Computed values

Task: estimate the GAM result for Ag1 Cd2 Pt3 (space group P4/mmm, tetragonal) (cell parameters taken from Pt3AgZn2).
Answer: reflectivity R(λ = 589 nm) 58.63 %, RI at 589 nm 2.404, k at 589 nm 3.415, RI at 193 nm 1.317 and k at 193 nm 1.505

Q: What does PBEsol give for Al1 Co6 Sn5 (space group Cmmm, orthorhombic)?
A: The longitudinal sound velocity vl (polycrystalline) is 4.442 km s⁻¹, the vt (polycrystal) is 1.809 km s⁻¹ and the Debye characteristic temperature from elastic data is 251.0 K.

Task: estimate the HSEsol result for Ni1 Pt7 (space group Fm-3m, cubic) (-1% strain applied along the [111] axis) (remark: doubtful).
Answer: cell volume per atom 14.5 Å^3/atom

Q: What does DD-RSH-CAM give for C8H12S4 (space group P-1, triclinic) (at p = 1.5 GPa)?
A: The calculated smallest direct gap is 3.987 eV.

Q: What does MACE-MPA-0 (machine-learned potential) give for Mg2 S5 Zn3 (space group Imm2, orthorhombic) (+0.5% strain applied along the [010] axis)?
A: The cell volume per atom is 21.4 Å^3/atom.

Q: What does PBEsol give for N6 Ti3 W1 (space group Cmc21, orthorhombic)?
A: The CBM effective mass is 1.13 m_e.

Q: What does LDA give for CS2 (carbon disulfide) (space group P42/mnm, tetragonal) (at p = 6 GPa) (remark: without LO-TO splitting)?
A: The top zone-centre optical mode is 1533 cm-1.
When CS2 (Cmce) at ambient pressure is measured, the highest zone-centre phonon is 1530 cm⁻¹ (ATR infrared).

Q: What does PBEsol give for Co4 Cu1 Mn1 Sn2 (space group P4/mmm, tetragonal)?
A: The cell volume per atom is 12.7 Å^3/atom.

Task: estimate the MS2 result for Sc6N (space group P-31m) (on the lattice of Sc6O).
Answer: DOS near EF (about ±0.2 eV) 1.567 states/eV per atom

Task: estimate the vdW-DF-cx result for Hf1 O4 Pt1 (space group Cmmm, orthorhombic) (initial structure: P2/m) (remark: doubtful: it includes the strain energy of another functional's geometry).
Answer: E_f -2.15 eV/atom

Task: estimate the r2SCAN result for La2CdPtO6 (space group R-3) (+2.4% uniaxial strain along [1-100]).
Answer: strain energy 2.798 meV atom⁻¹ and uniaxial stress (+ tensile, − compressive) 2.866 GPa

Task: estimate the RPA@r2SCAN result for TiV5W2 (space group I4/mmm).
Answer: E_f 0.02 eV/atom

Task: estimate the r2SCAN result for ZnO (zinc oxide) (space group F-43m, cubic).
Answer: calculated smallest direct gap 1.117 eV
Experimentally, it has a band gap of 3.27 eV (zinc blende).

Task: estimate the MACE-MPA-0 (machine-learned potential) result for MoCo7 (space group P-6m2).
Answer: E_f 0.05 eV/atom

Q: What does r2SCAN give for monoclinic bismuth oxide?
A: The lattice parameter a is 5.880 angstrom, the cell length b is 8.181 angstrom, the unit-cell parameter c is 7.498 angstrom, the D_calc is 9.305 g/cm3, the ⟨dNN⟩ is 2.160 angstrom and the conventional unit-cell parameter β is 112.8 deg.
Experiment gives Bi2O3 (P21/c) a = 5.849, b = 8.164, c = 7.504 Å (alpha, monoclinic, 300 K, synchrotron powder XRD, on the paper's own axes) and a density of 9.371 g/cm³ (α (bismite), 298 K, X-ray density).

Task: estimate the SevenNet-0 (machine-learned potential) result for Cs1 K3 S2 (space group P-4m2, tetragonal).
Answer: lowest zone-centre optic mode frequency (negative when imaginary) 35.65 cm-1

Q: What does PET-OMat-S (machine-learned potential) give for In2SiSTe2 (space group I4mm)?
A: The E_f is -0.18 eV/atom.

Q: What does PET-MAD-S 1.6 (machine-learned potential) give for RbKAg2Te2 (space group P-3m1)?
A: The B0 is 27 GPa.

Q: What does r2SCAN give for As1 Ba1 O6 V1 (space group P312, trigonal)?
A: The calculated smallest direct gap is 1.767 eV.

Task: estimate the PBEsol0 result for Cu4 Pb4 S1 Se4 Te1 (space group P-1, triclinic).
Answer: calculated band-gap energy 1.00 eV

Task: estimate the LDA result for MnS2 (space group P-3m1).
Answer: orbital contribution to the magnetic moment of the most magnetic element -0.001 μ_B

Task: estimate the PBEsol result for Si3 Sn1 Te8 (space group C2, monoclinic).
Answer: directionally averaged hole effective mass (harmonic mean) 0.336 m_e

Q: What does LAK give for PdAuAl2 (space group P-3m1)?
A: The cell volume per atom is 18.0 Å^3/atom.

Q: What does PBEsol give for Hf2OsSi2 (space group C2/m)?
A: The E_f is -0.84 eV/atom.

Task: estimate the HSE06 result for Cu2 Ga4 La3 (space group C2/m, monoclinic).
Answer: cell volume per atom 22.5 Å^3/atom

Task: estimate the PET-MAD-S 1.6 (machine-learned potential) result for Cr3C2 (chrome carbide) (space group Cmcm, orthorhombic) (biaxial ε∥ = +1%, (001) plane).
Answer: cell volume per atom 8.9 Å^3/atom
Experimentally, unstrained Cr3C2 (Pnma) has a volume of 8.98 Å³/atom (diffraction).

Q: What does HSE06 give for Hg4CdS3Se2 (space group R3m) (on the lattice of Pb4CdS3Se2)?
A: The calculated smallest direct gap is 0.627 eV.

Q: What does PET-OMat-S (machine-learned potential) give for Cu2 Mn1 Rh5 (space group I4/mmm, tetragonal) (biaxial ε∥ = +1.6%, (100) plane)?
A: The strain energy is 5.119 meV atom⁻¹ and the average in-plane normal stress (+ tensile, − compressive) is 3.712 GPa.

Task: estimate the r2SCAN result for Al2 Co2 Hf1 Ir2 Re1 (space group P-4m2, tetragonal) (remark: doubtful: it includes the strain energy of another functional's geometry).
Answer: E_f -0.48 eV/atom

Q: What does r2SCAN+D3(BJ) give for C6H6N2OTe2 (space group P21)?
A: The average nearest-neighbor distance at the 2-coordinate Te site is 1.973 angstrom.

Q: What does r2SCAN give for Al6 As1 Ga2 N6 P1 (space group Cm, monoclinic) (+3% strain along the [100] axis, no transverse cell relaxation)?
A: The ⟨dNN⟩ is 1.979 angstrom, the shortest P–neighbor distance in the first coordination shell is 2.240 angstrom and the largest P–ligand distance in the first coordination shell is 2.313 angstrom.

Task: estimate the MACE-MPA-0 (machine-learned potential) result for Ag2 Ni7 (space group P-62m, hexagonal).
Answer: elastic constant C44 15.31 GPa and Poisson's ratio (Voigt–Reuss–Hill average) 0.440